Calculated properties

Within PBE, InGa₂Al₃N₆ (indium gallium aluminum nitride) (Cm) is found to have an a-axis length of 11.92 Å, a b-axis length of 3.222 Å, a cell parameter along the c axis of 7.658 Å and a conventional unit cell angle β of 104.9 degrees. BaAlSiH (P3m1) (with +0.5% equibiaxial strain parallel to (0001) in the ordered crystal's frame) was studied in PBE, where its a-axis length equals 4.350 Å and its cell parameter along the c axis equals 5.186 Å. Experiment gives unstrained BaAlSiH (P3m1) a = 4.309 Å (powder). Ga2PAs (C2/m) was studied in HSE06@PBE, where its theoretical energy band gap equals 1.04 eV. When Ga2PAs (alloy, F-43m) is measured, the band gap is 2.0 eV (300 K). Within PBEsol, a neutral S-site vacancy (V_{S}) in zincblende cadmium sulfide (F-43m) (32-site supercell) is found to have an average displacement of first-nearest-neighbor atoms away from the defect site of -0.419 Å and a maximum host-atom displacement of 0.419 Å. the ordered Ba₀.₅Ca₀.₅F₂(11-20) surface (R-3m) (slab thickness = 8.4 Å) was studied in HSE06@PBE, where its ionization potential (IP) equals 8.28 eV. Within revTPSS, Pb substituting for Bi (site 2 of 2) in Bi2FeAlO6 (R3) (1 in 6) is found to have a M_tot per cell of 14 Bohr magnetons and a largest on-site spin moment of 3.977 Bohr magnetons. Within r2SCAN, ordered InAl₀.₅Ga₀.₅O₃ (Cm) is found to have a hole effective mass mh* harmonically averaged over directions of 2.300 m0. A 2D sheet of MoPI (P6₃mc) (4 monolayers) was studied in PBE+D3(BJ), where its mean NN distance equals 2.551 Å, its geometric thickness (center to center of the outermost atoms) equals 22.12 Å and its average layer spacing d_avg equals 6.205 Å.